First-principles data

Calculations on rock-salt LaSb (Fm-3m) (-2% biaxial strain in the (001) plane) with PET-OMat-S (machine-learned potential) yield a cell volume per atom of 33.9 Å³/atom. As measured, unstrained LaSb (Fm-3m) has a volume of 34.17 Å³/atom (diffraction).